Simulation summary

Formula  Symmetry  Case  Method  Remark  Result  measured
tetragonal InLaCaO4  I4mm  -  DFT-PBE  -  theoretical band gap 2.91 eV  -
Ba4Sb3  I-43d  -  DFT-PBEsol  doubtful  density of states within about 0.4 eV of the Fermi level 0.628 states/eV per atom  -
rhombohedral W3Ta5C8  R-3m  -  MACE-MPA-0 (machine-learned potential)  -  volume 10.9 Å³/atom  -
Ga3Al2As3Bi2  R3m  -  MACE-MPA-0 (machine-learned potential)  -  formation energy -0.15 eV/atom  -
HfTi3Si4  Pm  +2% biaxial strain in the (001) plane  DFT-r2SCAN  -  longest distance from Ti to its first shell of neighbours 2.814 Å; strain normal to the (001) plane -1.600 %  -
orthorhombic PbHfSr2O6  Pmm2  -  DFT-PBEsol  doubtful  hole mass (harmonic mean over directions) 1.305 m_e  -
rhombohedral Al2InScO6  R3  ε_biax = -3% in the (0001) plane  PET-OMAD-S (machine-learned potential)  -  energy relative to the unstrained cell 27.08 meV/atom; mean in-plane stress, positive in tension -15.02 GPa  -
monoclinic Zr2HfN3  C2/m  sheared by +6.75% between the [100] and [010] axes  DFT-r2SCAN  -  theoretical band gap 0.00 eV  -
Ni5Ge3  Cmmm  -  DFT-PBEsol  -  density 9.101 g/cm³; mean distance to the nearest neighbour 2.406 Å; lattice constant a 6.416 Å; lattice constant b 7.640 Å; lattice constant c 3.807 Å; mean distance from the Ge site to its 12 nearest neighbours 2.589 Å  -
orthorhombic ZnBeSeTe  Pmm2  ε_biax = +2.4% in the (100) plane  PBE+D3(BJ)  -  lowest optical phonon at the zone centre (negative if imaginary) 43.13 cm⁻¹  -
CrN  Fm-3m  on the lattice of NbN  DFT-r2SCAN  -  magnetic moment 1.50 μB/atom  -
α-tin monoselenide  Pnma  -  HSE06@PBE  doubtful  theoretical band gap 1.05 eV  band gap 0.94 eV (orthorhombic Pnma layered, powder, 300 K, diffuse reflectance)
tetragonal CrWO6  P4/mmm  -  DFT-PBEsol  -  volume 12.8 Å³/atom  -
wurtzite AlAs  P63mc  on the lattice of GaAs  GW (G0W0@LDA)  -  theoretical smallest direct gap 2.321 eV  unstrained AlAs (F-43m): smallest direct gap 3.13 eV
BaPbHf2O6  P4/mmm  -  SCAN  -  theoretical band gap 3.63 eV  -
trigonal GeSi2  P-3m1  -  rSCAN  -  hole mass (harmonic mean over directions) 0.182 m_e  -